{"formula": "spinel ZnGa2O4", "sg": "Fd-3m", "case": "+1.2% uniaxial strain along [111]", "xc": "PBEsol", "cell length a [Å]": 8.369, "theoretical density [g/cm^3]": 6.093, "mean NN distance [Å]": 1.984, "minimum first-shell coordination distance d_min of Zn [Å]": 1.975, "distance from Zn to its farthest first-shell neighbor [Å]": 1.986, "strain averaged over the two transverse directions [%]": -0.295, "experiment": "unstrained ZnGa2O4 (Fd-3m): density 6.1544 g/cm³; unstrained ZnGa2O4 (spinel, Fd-3m): a = 8.334 Å (single crystal, 298 K)"}
{"formula": "TaVO5", "sg": "Pm", "case": "external pressure of 3 GPa", "xc": "r2SCAN", "hole effective mass m_h* harmonically averaged over directions [m0]": 1.783}
{"formula": "YCr5Fe7", "sg": "Imm2", "xc": "PBE", "E_f [eV/atom]": 0.02}
{"formula": "CuPt-ordered In0.5Ga0.5P", "xc": "revPBE+D3(BJ)", "remark": "without LO-TO splitting", "highest phonon wavenumber at q = 0 (without LO–TO splitting) [cm-1]": 363, "experiment": "In0.5Ga0.5P (alloy, F-43m): highest zone-centre phonon 372 cm⁻¹ (infrared transmission)"}
{"formula": "Ba2CuTeO6", "sg": "I4/mmm", "xc": "SevenNet-0 (machine-learned potential)", "E_f [eV/atom]": -1.81}
{"formula": "KMgSb", "sg": "P4/nmm", "case": "same cell size and shape as KMgBi", "xc": "PBE0@PBE", "theoretical smallest direct gap [eV]": 2.413}
{"formula": "NaBiS2", "sg": "R-3m", "case": "+0.75% biaxial strain in the (0001) plane", "xc": "revPBE", "theoretical smallest direct gap [eV]": 1.663, "experiment": "NaBiS2 (alloy, Fm-3m): band gap 1.4 eV (nanostructure, optical absorption)"}
{"formula": "Sn11Si", "sg": "Cm", "xc": "PBE", "theoretical density [g/cm^3]": 5.234, "mean NN distance [Å]": 2.797, "cell length a [Å]": 24.05, "cell length b [Å]": 4.646, "lattice parameter c [Å]": 8.028, "β angle of the conventional unit cell [degrees]": 109.3}
{"formula": "ordered Si0.3Ge0.7", "sg": "Cm", "xc": "HSE03", "theoretical bandgap energy [eV]": 0.87}
{"formula": "Au", "sg": "Fm-3m", "xc": "r2SCAN", "cell length a [Å]": 4.127, "theoretical density [g/cm^3]": 18.61, "mean NN distance [Å]": 2.918, "experiment": "a = 4.08 Å (fcc), density 19.3 g/cm³ (pure)"}
{"formula": "iron(III) tantalate", "sg": "Cmm2", "xc": "PET-OMat-S (machine-learned potential)", "remark": "not the ground state", "volume [A^3/atom]": 11.5}
{"formula": "HfZrN2", "sg": "P-3m1", "case": "+0.75% uniaxial strain along [11-20]", "xc": "LDA", "volume [A^3/atom]": 11.4}
{"formula": "Bi2RuAlO6", "sg": "P4/mmm", "xc": "SCAN", "net magnetic moment μ [Bohr magnetons per atom]": 0.00}
{"formula": "ordered Sn0.75Si0.25O2", "sg": "R-3", "xc": "SCAN", "remark": "doubtful", "hole effective mass m_h* harmonically averaged over directions [m0]": 2.077}
{"formula": "GeSi11", "sg": "Pmm2", "case": "+1% strain applied along the [010] axis", "xc": "MACE-MPA-0 (machine-learned potential)", "remark": "without LO-TO splitting", "highest phonon wavenumber at q = 0 (without LO–TO splitting) [cm-1]": 415}
{"formula": "ordered W0.5Mo0.5Te2", "sg": "P-6m2", "xc": "rev-vdW-DF2", "remark": "doubtful", "hole effective mass m_h* harmonically averaged over directions [m0]": 1.447}